First-principles data

1. CuVPCl in Fmm2: PBE+D3(BJ) (remark: not the ground state) theoretical density 5.034 g cm⁻³, mean NN distance 2.428 angstrom, lattice constant a 6.877 angstrom, b lattice parameter 9.596 angstrom, lattice parameter c 7.235 angstrom, average V-site bond length (8 nearest neighbors) 2.660 angstrom
2. CsCrBr3 in C2/m: DFT-PBEsol theoretical density 4.614 g cm⁻³, mean NN distance 2.800 angstrom, lattice constant a 12.96 angstrom, b lattice parameter 7.456 angstrom, lattice parameter c 6.324 angstrom, conventional-cell β 90.80 deg
3. cubic BaFeO3 in Pm-3m, spins alternating (111) planes: DFT-PBE theoretical density 6.372 g cm⁻³, mean NN distance 2.153 angstrom; vs experiment: BaFeO3 (perovskite type): density 6.303 g/cm³ (X-ray cell volume)
4. LaTiCoAu in Amm2: DFT-PBEsol theoretical density 9.600 g cm⁻³, mean NN distance 2.481 angstrom, lattice constant a 4.475 angstrom, b lattice parameter 3.538 angstrom, lattice parameter c 9.672 angstrom, average Ti-site bond length (7 nearest neighbors) 2.814 angstrom
5. TiCo in Pm-3m: DFT-PBEsol theoretical density 6.995 g cm⁻³, mean NN distance 2.544 angstrom, lattice constant a 2.938 angstrom, average Ti-site bond length (8 nearest neighbors) 2.544 angstrom; vs experiment: a = 2.991 Å
6. TiW2 in Fmmm: DFT-PBE theoretical density 14.22 g cm⁻³, mean NN distance 2.742 angstrom, lattice constant a 3.175 angstrom, b lattice parameter 4.526 angstrom, lattice parameter c 13.51 angstrom, average Ti-site bond length (8 nearest neighbors) 2.766 angstrom
7. CoCuSnBi in P3m1: DFT-PBE theoretical density 9.672 g cm⁻³, mean NN distance 2.591 angstrom, lattice constant a 4.132 angstrom, lattice parameter c 5.227 angstrom, average Co-site bond length (8 nearest neighbors) 2.650 angstrom
8. hafnon (HfSiO4): DFT-PBEsol theoretical density 6.953 g cm⁻³, mean NN distance 1.711 angstrom, lattice constant a 6.582 angstrom, lattice parameter c 5.966 angstrom, average Hf-site bond length (8 nearest neighbors) 2.184 angstrom; vs experiment: density 7 g/cm³ (hafnon, zircon type), a = 6.571, c = 5.972 Å (zircon-type tetragonal, ceramic, 300 K, X-ray diffraction)